Simulation summary

When Rb3VTe4 (No. 217) (on the lattice of K3VTe4) is calculated with HSE06, the calculated Eg is 1.45 eV. When RhCoNi2Pt2 (No. 8) is calculated with HSE06, the calculated Eg is 0.00 eV. We ran r2SCAN on Ca2Ir4ZnSi3 (P-4m2) and found that its calculated Eg is 0.00 eV. We ran HSE03 on Ti6Sc2N (No. 164) and found that its calculated Eg is 0.00 eV. We ran HSE06 on Nb3MoC4 (R-3m) and found that its calculated Eg is 0.00 eV. When MnFe2B4 (Immm) is calculated with r²SCAN+rVV10, the calculated Eg is 0.00 eV. We ran optPBE-vdW on Mn2Pd3Ni5 (No. 123) and found that its calculated Eg is 0.00 eV. In experiments on WS2 (P-6m2), the optical gap is 2.02 eV (film, 1 layer, photoluminescence band centre). When WS2 (tungsten disulfide) (No. 187) is calculated with HSE06+D3, the calculated Eg is 1.78 eV. When Sn6Se5S (No. 189) (on the lattice of Pb6Se5S) is calculated with r2SCAN, the calculated Eg is 0.00 eV. We ran TM on InGeBi (No. 62) and found that its calculated Eg is 0.00 eV. When MnFePtNi5 (No. 38) is calculated with HSE06, the calculated Eg is 0.00 eV. When CaGe4O9 (No. 5) (+1% biaxial strain in the (010) plane, other dimensions held) is calculated with r²SCAN-L, the calculated Eg is 3.31 eV. We ran WC on Mn2FePtNi2 (No. 99) and found that its calculated Eg is 0.00 eV. When BaSr2CaMg4Co4Sn8 (No. 139) (on the lattice of BaSr2CaMg4Co4Ga8) is calculated with HSEsol, the calculated Eg is 0.00 eV. We ran Hartree-Fock on K2CdGeSe3S (No. 8) and found that its calculated Eg is 9.15 eV. When Li2TiI6 (No. 162) is calculated with r²SCAN+D3(BJ), the calculated Eg is 1.05 eV.